Computed values

Within DFT-LDA, HgB2C8N8 (No. 164) (with the lattice vectors of ZnB2C8N8) is found to have a computed band gap Eg of 4.5 eV.

FeCo2PdNi4 (P-4m2) was studied in PBEsol+DMFT, where its computed band gap Eg equals 0.0 eV.

ordered PbZnSe0.5Te1.5 (No. 115) was studied in TASK, where its computed band gap Eg equals 0.9 eV.

Ta7Ni (Im-3m) was studied in PBEsol+DMFT, where its computed band gap Eg equals 0.0 eV.

Within HISS, In6Co (No. 123) (uniaxially strained by +2% along [100], zero transverse strain) is found to have a computed band gap Eg of 0.0 eV.

Within hybrid DFT (HSE06), ordered NaMg0.5Cd0.5F3 (No. 146) is found to have a computed band gap Eg of 6.5 eV.

Au8Zn2Mg (C2/m) (on the lattice of Au8Zn2Ga) was studied in HISS, where its computed band gap Eg equals 0.0 eV.

AlHfGe (No. 63) (ε_biax = -1.5% in the (001) plane) was studied in DFT (r2SCAN), where its computed band gap Eg equals 0.0 eV.

Pb4Ga4GeS12 (P-421c) (+2.4% biaxial strain in the (001) plane) was studied in GW (G0W0@PBE), where its computed band gap Eg equals 3.0 eV. Measurements on unstrained Pb4Ga4GeS12 (P-421c) find a band gap of 2.28 eV (optical absorption edge).

Within DFT-LDA, BaCaPb (Pnma) (-1.5% biaxial strain in the (100) plane) is found to have a computed band gap Eg of 0.3 eV.

Rh2ScYbTe2 (No. 115) (ε_biax = +1% in the (001) plane) was studied in r2SCAN-L (remark: 4f levels left out), where its computed band gap Eg equals 0.0 eV.

TaMoCo5Rh (P4/mmm) was studied in PBEsol+DMFT, where its computed band gap Eg equals 0.0 eV.

Within DFT (PBEsol), CoPt2Mo (No. 63) (with the lattice vectors of MoRh2Co) is found to have a computed band gap Eg of 0.0 eV.

Within rSCAN, WHfO5 (No. 8) is found to have a computed band gap Eg of 1.2 eV.

C7H13Cl2N (No. 19) (at 1 GPa) was studied in r2SCAN+D3(BJ), where its computed band gap Eg equals 5.4 eV.

Within PBE0, WV2HfO10 (No. 75) (at 10 GPa) is found to have a computed band gap Eg of 3.2 eV.